Compound  Space group  System  Functional  Remark  Result  experiment
rocksalt indium(III) nitride  Fm-3m, #225  under uniaxial strain of -0.5% in the [111] direction  GFN1-xTB (tight binding)  without LO-TO splitting  top optical phonon 258 cm⁻¹  InN (F-43m): highest zone-centre phonon = 457 cm⁻¹ (film, Raman scattering)
Cd$_5$Hg$_3$S$_8$  P3m1, #156  -3% (0001) biaxial strain  Stillinger-Weber (force field)  without LO-TO splitting  top optical phonon 393 cm⁻¹  -
Zr2BiSb  R3m  -0.75% uniaxial strain along [0001]  HISS  -  calculated band gap 0.00 eV  -
ScZn3  P63/mmc  on the lattice of TiZn3  AM05  -  density of states within about 0.2 eV of the Fermi level 0.486 states/eV per atom  -
MgGeP2  P-4m2  -1.5% uniaxial strain along [100], other dimensions held  PET-OMat-S (machine-learned potential)  without LO-TO splitting  top optical phonon 378 cm⁻¹  -
VGeO4  I-4  -3% uniaxial strain along [001]  DFT (PBEsol)  -  lowest optical phonon at the zone centre (negative if imaginary) 118.8 cm⁻¹  -
In$_6$WO$_{12}$  R-3, #148  -  DFT (PBEsol)  -  lowest optical phonon at the zone centre (negative if imaginary) 87.77 cm⁻¹; mean electronic relative permittivity 5.461; long-wavelength refractive index (mean over directions) 2.337; birefringence (extraordinary less ordinary index) -0.072  -
TiSn$_2$Se$_6$  C2/m, #12  -1% (001) biaxial strain  r²SCAN+rVV10  -  lattice constant a 13.72 Å; lattice constant b 3.703 Å; lattice constant c 9.138 Å; density 5.634 g/cm³; mean distance to the nearest neighbour 2.629 Å; shortest distance from Sn to its first shell of neighbours 2.672 Å  -